{"formula": "Bi2S3", "sg": "R-3m", "case": "+1.5% biaxial strain in the (0001) plane, other dimensions held", "xc": "GW (G0W0 from PBE)", "calculated bandgap energy [eV]": 1.11, "expt.": "unstrained Bi2S3 (orthorhombic, Pnma): band gap = 1.25 eV"}
{"formula": "anatase TiO2", "sg": "I4_1/amd, tetragonal", "xc": "PBEsol", "length of lattice vector a [Å]": 3.770, "unit-cell parameter c [Å]": 9.553, "mass per unit volume [g/cm³]": 3.908, "average nearest-neighbor distance ⟨d_NN⟩ [Å]": 1.928, "minimum distance from O to its nearest neighbors [Å]": 1.928, "first-shell O bond distance (max.) [Å]": 1.982, "expt.": "a = 3.785, c = 9.494 Å (powder XRD), density = 3.9 g/cm³ (anatase, theoretical density)"}
{"formula": "PbSi5", "sg": "C2/m, monoclinic", "case": "(010) plane strained biaxially by +2%", "xc": "PBEsol", "volume per atom [Å^3/atom]": 23.3}
{"formula": "Cu3Pt2Co3", "sg": "P-4m2, tetragonal", "case": "[001] axis strained uniaxially by +2.25%", "xc": "TPSS", "magnetic moment per atom [μ_B/atom]": 0.76}
{"formula": "MgCl2", "sg": "P42/mnm", "xc": "LDA", "harmonic mean of the directional hole effective masses [m0]": 1.422}
{"formula": "SnSi3", "sg": "P-4m2, tetragonal", "xc": "AM05", "remark": "doubtful: the gap is so narrow that the bands may be crossed or inverted", "calculated bandgap energy [eV]": 0.14}
{"formula": "Ni10ZrSr", "sg": "P6/mmm, hexagonal", "xc": "PET-OMat-S (machine-learned potential)", "compression modulus [GPa]": 146}
{"formula": "Ir2Pt2GeSi3", "sg": "Pm, monoclinic", "xc": "MACE-MPA-0 (machine-learned potential)", "lowest zone-centre optic mode frequency (negative when imaginary) [1/cm]": 55.46}